crystal, symmetry, case, method, remark, result, experimental value
KSbSe2, C2/c, -, r2SCAN, -, mean Se-site bond distance (CN = 2) 2.745 Å, -
BaSr3SbBr5, Imm2, -, DSH, -, theoretical energy band gap 2.96 eV, -
InAl5As4Bi2, "P3m1, No. 156", -, PET-OMAD-S (machine-learned potential), -, ΔEf -0.17 eV atom⁻¹, -
Cd2ZnSe2Te, "P3m1, No. 156", -, LDA, -, cell volume per atom 27.7 Å^3/atom, -
Cd3SbBr2Cl, "Pm, No. 6", -, PBEsol+D3(BJ), -, directionally averaged hole effective mass (harmonic mean) 0.188 mₑ, -
WCu2In, "P4/mmm, No. 123", -, PET-MAD-S 1.6 (machine-learned potential), -, cell volume per atom 15.0 Å^3/atom, -
boron nitride (BN), "Fmm2, No. 42", -, r2SCAN+rVV10, -, cell volume per atom 8.9 Å^3/atom, BN (F-43m): volume = 5.91 Å³/atom (diffraction)
Ca4NAsTe, "Cmcm, No. 63", -, PBEsol, -, ΔEf -1.30 eV atom⁻¹, -
WPt2Cu, "P4/mmm, No. 123", -, HSE06, -, DOS within ~0.2 eV of EF 0.290 states/eV per atom; Fermi-surface average of vF 7.710 10⁵ m/s; Voigt–Reuss–Hill shear modulus 116.5 GPa; modulus of elasticity (Hill average) 300.2 GPa; elastic stiffness coefficient c11 445.8 GPa; elastic stiffness coefficient c12 108.6 GPa, -
Sn2Ge3C, "P3m1, No. 156", "(10-10) in-plane biaxial strain of +2.4%, no out-of-plane cell relaxation", MACE-MPA-0 (machine-learned potential), -, E(ε) − E(0) 10.98 meV atom⁻¹; half-trace of the in-plane stress tensor (compression negative) 3.039 GPa, -
CuPSe, "Pmn21, No. 31", -, PBEsol, -, cell volume per atom 17.0 Å^3/atom, -
Fe2NiPb, "F-43m, No. 216", -, r2SCAN, -, net spin moment 1.44 μB per atom, -
TiMnTe4, P-3m1, +1.5% shear strain between [11-20] and [0001], rVV10, -, theoretical energy band gap 0.00 eV, -
6H-carborundum, "P63mc, No. 186", (10-10) plane strained biaxially by -0.5%, GFN1-xTB (tight binding), -, E(ε) − E(0) 0.807 meV atom⁻¹; half-trace of the in-plane stress tensor (compression negative) -2.297 GPa, -
Al4P3As, "P-4m2, No. 115", -, LDA, doubtful: it includes the strain energy of another functional's geometry, ΔEf -0.57 eV atom⁻¹, -
Li2O, Fm-3m, +3% uniaxial strain along [001], BEEF-vdW, -, "E(ε) − E(0) 5.519 meV atom⁻¹; uniaxial stress (+ tensile, − compressive) 6.317 GPa", -
Zr2PdN, "R-3m, No. 166", -, TM, -, ΔEf -1.10 eV atom⁻¹, -
Cd2AsP3, "C2, No. 5", -, r2SCAN, -, directionally averaged hole effective mass (harmonic mean) 0.617 mₑ; largest normal-mode wavenumber at the simulation cell's Brillouin-zone center 443.8 1/cm; CdAs2–CdP2 mixing energy (I4122 endmembers as reference) 11.58 meV atom⁻¹, -
LuSc2Co3C6, "C2, No. 5", -, PBEsol, -, DOS within ~0.4 eV of EF 0.432 states/eV per atom; Voigt–Reuss–Hill shear modulus 106.2 GPa; modulus of elasticity (Hill average) 269.6 GPa; largest normal-mode wavenumber at the simulation cell's Brillouin-zone center 1360 1/cm; ScCoC2–LuCoC2 mixing energy (Amm2 endmembers as reference) 6.708 meV atom⁻¹; νH 0.269, -
Ni5AuSn6, R-3, -1.5% biaxial strain in the (0001) plane, r2SCAN, -, DOS within ~0.4 eV of EF 0.453 states/eV per atom; E(ε) − E(0) 4.674 meV atom⁻¹; half-trace of the in-plane stress tensor (compression negative) -2.796 GPa, -
Pb2GeTe2F2, "P-4m2, No. 115", -, PBEsol, -, ΔEf -1.01 eV atom⁻¹, -
Ti3Zn, Pm-3n, -, PBEsol, -, ρ(300 K) 36.4 uOhm cm, -
Li3InAl2S6, "I-4, No. 82", in the unit cell of Li3InAl2Se6, PBEsol, without LO-TO splitting, ω_max(Γ) 432 1/cm, -
CaPt3Cu2, "P6/mmm, No. 191", in the unit cell of BaPt3Cu2, HSE06, doubtful, DOS within ~0.2 eV of EF 0.268 states/eV per atom, -
CdMn2ZrO6, R3, -, GW (G0W0 from r2SCAN), -, theoretical energy band gap 2.06 eV, -
ScZrCu6, "P4/mmm, No. 123", -, r2SCAN, -, ΔEf 0.06 eV atom⁻¹, -
ScAlCO, P63mc, -, LDA, -, ΔEf -1.92 eV atom⁻¹, -
In4AlP4Sb, "R3m, No. 160", -, PBEsol, doubtful: two programs disagree under PBEsol, lattice thermal conductivity parallel to c (300 K) 2.985 W/(m K), -
wolframite-type GaTaO4, P2/c, -, LDA, -, ΔEf -2.83 eV atom⁻¹, -
SnSi3, "P-3m1, No. 164", uniaxial strain ε = +1.5% along [0001], WC, -, theoretical energy band gap 0.00 eV, -
LaZnInGa2, "Imm2, No. 44", -, r2SCAN, -, cell volume per atom 21.5 Å^3/atom, -
trilithium vanadate (Li3VO4), "C2/m, No. 12", -, WC, -, cell volume per atom 8.3 Å^3/atom, Li3VO4 (Pmn21): volume = 10.65 Å³/atom (diffraction)